Task: estimate the hybrid DFT (HSE06) result for Mo3S4Se2 (P3m1) (on the lattice of Zr3S4Se2).
Answer: calculated energy gap 0.00 eV

Task: estimate the DFT (r2SCAN) result for SbTe₅ (P2/m, monoclinic) (+2% (001) biaxial strain).
Answer: calculated energy gap 0.00 eV

Task: estimate the hybrid DFT (HSE06) result for the indium aluminum antimonide InAl₃Sb₄ (P3m1, trigonal) ((112̄0) in-plane biaxial strain of +3%, no out-of-plane cell relaxation).
Answer: calculated energy gap 0.91 eV

Q: What does DFT (r2SCAN) give for the Zn-Ni-In compound ZnNi₂In (P6₃/mmc, hexagonal)?
A: The calculated energy gap is 0.00 eV.

Q: What does hybrid DFT (HSE06) give for the titanium niobium carbide Ti₃NbC (Pm3̄m, cubic)?
A: The calculated energy gap is 0.00 eV.

Q: What does DFT (r2SCAN) give for Lu6TeS12 (R-3) (on the lattice of Sc6TeS12)?
A: The calculated energy gap is 0.00 eV.

Task: estimate the vdW-DF3-opt1 result for CaCuPtSi2 (I-4m2).
Answer: calculated energy gap 0.00 eV

Task: estimate the hybrid DFT (HSE06) result for Zr2RuIn (P4/mmm) (at 4 GPa).
Answer: calculated energy gap 0.00 eV

Q: What does PBEsol+DMFT give for the tin molybdenum selenide SnMo₃Se₈ (R3̄, rhombohedral)?
A: The calculated energy gap is 0.00 eV.

Q: What does RS-DDH+SOC give for the lanthanum bismuth aluminum oxide LaBiAl₂O₆ (Imm2, orthorhombic) (uniaxial strain ∥ [100]: -1.5%)?
A: The calculated energy gap is 4.63 eV.

Q: What does hybrid DFT (HSE06) give for the lithium strontium arsenide LiSrAs (P6̄m2, hexagonal) (lattice fixed to that of LiSrP)?
A: The calculated energy gap is 1.23 eV.

Task: estimate the hybrid DFT (HSE06) result for the silver titanium arsenide AgTi₂As₃ (P4̄m2, tetragonal).
Answer: calculated energy gap 0.00 eV

Task: estimate the r²SCAN+rVV10 result for VCo2Al (Fm-3m).
Answer: calculated energy gap 0.00 eV

Task: estimate the r²SCAN+rVV10+SOC result for the scandium bismuth sulfide ScBiS₃ (P2₁/m, monoclinic).
Answer: calculated energy gap 1.08 eV

Task: estimate the HSE12 result for GeSi7C8 (F-43m).
Answer: calculated energy gap 2.59 eV

Q: What does hybrid DFT (HSE06) give for Rb₂CdFCl₃ (Immm, orthorhombic)?
A: The calculated energy gap is 4.90 eV.

Task: estimate the PBEsol+SOC result for the Mn-Al-Pd compound MnAl₂Pd₉ (P3̄m1, trigonal).
Answer: calculated energy gap 0.00 eV

Q: What does DFT (r2SCAN) give for the W-Ru-Al-Ga compound WRu₃AlGa (I4/mmm, tetragonal)?
A: The calculated energy gap is 0.00 eV.

Task: estimate the DFT-LDA result for the iridium gallium sulfide IrGaS (Pmn2₁, orthorhombic).
Answer: calculated energy gap 0.73 eV

Task: estimate the hybrid DFT (HSE06) result for NbCoNiAl (F-43m) (+2% uniaxial strain along [111]).
Answer: calculated energy gap 0.00 eV

Q: What does DFT (r2SCAN) give for the Zr-Ni-Cu compound ZrNi₂Cu (P4/mmm, tetragonal)?
A: The calculated energy gap is 0.00 eV.

Task: estimate the r²SCAN+SOC result for the Lu-Ag-Sn compound LuAgSn (P6₃mc, hexagonal).
Answer: calculated energy gap 0.00 eV

Task: estimate the HSEsol result for the Pb-Sn compound Pb₇Sn₃ (C2/m, monoclinic).
Answer: calculated energy gap 0.00 eV

Q: What does GW (G0W0 from r²SCAN) give for Li₂ZnGeSe₄ (I4̄2m, tetragonal)?
A: The calculated energy gap is 2.81 eV.
When Li2ZnGeSe4 (Pc) is measured, the band gap is 2.5 eV (powder, diffuse reflectance).